{"formula": "Ag2RhSiSe5", "sg": "P-1", "xc": "r2SCAN+rVV10", "atomic volume [Å^3/atom]": 22.1}
{"formula": "Zr3B4", "sg": "Immm", "xc": "r²SCAN", "atomic volume [Å^3/atom]": 12.1}
{"formula": "CuSe", "sg": "P-3m1", "xc": "r2SCAN+rVV10", "atomic volume [Å^3/atom]": 19.8, "expt.": "CuSe (P63/mmc): volume = 19.31 Å³/atom (diffraction)"}
{"formula": "Sn2VO5", "sg": "Cc", "xc": "r2SCAN+U+rVV10", "atomic volume [Å^3/atom]": 11.7}
{"formula": "MnMg2", "sg": "P4/nmm", "xc": "r²SCAN", "atomic volume [Å^3/atom]": 19.6}
{"formula": "YC3N5", "sg": "P-1", "xc": "r2SCAN+rVV10", "atomic volume [Å^3/atom]": 10.0}
{"formula": "IrScBiO6", "sg": "P312", "xc": "r2SCAN+rVV10", "atomic volume [Å^3/atom]": 12.8}
{"formula": "Mg2Y2BaC3", "sg": "Pm", "xc": "r²SCAN", "atomic volume [Å^3/atom]": 23.0}
{"formula": "Fe2AlO4", "sg": "C2/c", "xc": "r2SCAN+U", "atomic volume [Å^3/atom]": 10.3}
{"formula": "Ga4Co2Mn", "sg": "P4/mmm", "xc": "r²SCAN", "atomic volume [Å^3/atom]": 13.3}
{"formula": "HfGdLiO4", "sg": "P4_122", "xc": "r²SCAN", "atomic volume [Å^3/atom]": 14.4}
{"formula": "TiBe3MgB3P3O18", "sg": "P-6c2", "xc": "HSE", "atomic volume [Å^3/atom]": 10.8}
{"formula": "MoFe3Al6Si2", "sg": "C222", "xc": "r²SCAN", "atomic volume [Å^3/atom]": 13.0}
{"formula": "PdCoCrSrP3", "sg": "P2_1/m", "xc": "r²SCAN", "atomic volume [Å^3/atom]": 17.3}
{"formula": "InSb", "sg": "Pa-3", "xc": "r2SCAN+rVV10", "atomic volume [Å^3/atom]": 31.5, "expt.": "InSb (F-43m): volume = 34.12 Å³/atom (diffraction)"}
{"formula": "Sb2TeS2", "sg": "Pnma", "xc": "r2SCAN+rVV10", "atomic volume [Å^3/atom]": 29.4}
{"formula": "PtRuP4", "sg": "P2_1", "xc": "r2SCAN+rVV10", "atomic volume [Å^3/atom]": 15.3}
{"formula": "Y2Mn4C5", "sg": "C2/m", "xc": "r²SCAN", "atomic volume [Å^3/atom]": 11.7}
{"formula": "NbSc4S8", "sg": "R-3m", "xc": "r²SCAN", "atomic volume [Å^3/atom]": 20.6}
{"formula": "Hf2PdO6", "sg": "R-3m", "xc": "r²SCAN", "atomic volume [Å^3/atom]": 13.1}
{"formula": "MoGe3P5", "sg": "P23", "xc": "r2SCAN+rVV10", "atomic volume [Å^3/atom]": 16.7}
{"formula": "ZrScF7", "sg": "Imm2", "xc": "r2SCAN+rVV10", "atomic volume [Å^3/atom]": 13.9}
{"formula": "WRh3As5", "sg": "C2/m", "xc": "r2SCAN+rVV10", "atomic volume [Å^3/atom]": 16.6}
{"formula": "V3O4", "sg": "Fdd2", "xc": "r2SCANh", "atomic volume [Å^3/atom]": 10.1}
{"formula": "Zr2Mo6N3", "sg": "Pmma", "xc": "r²SCAN", "atomic volume [Å^3/atom]": 13.5}
{"formula": "Mg19SbCN9S2", "sg": "P63/mmc", "xc": "r²SCAN", "atomic volume [Å^3/atom]": 14.2}
{"formula": "Co3MnV2Si2", "sg": "Pn-3m", "xc": "r²SCAN", "atomic volume [Å^3/atom]": 11.1}
{"formula": "Sn", "sg": "Im-3m", "xc": "r²SCAN", "atomic volume [Å^3/atom]": 44.4, "expt.": "Sn (I41/amd): volume = 27.05 Å³/atom (diffraction)"}
{"formula": "Fe9Mg3O16", "sg": "P2", "xc": "r2SCAN+U", "atomic volume [Å^3/atom]": 10.6}
{"formula": "Ga4O5", "sg": "C2/c", "xc": "r²SCAN", "atomic volume [Å^3/atom]": 11.9}
{"formula": "TlN3O9", "sg": "R-3c", "xc": "HSE", "atomic volume [Å^3/atom]": 18.6}
{"formula": "HfBaTe2", "sg": "Cmcm", "xc": "r²SCAN", "atomic volume [Å^3/atom]": 37.5}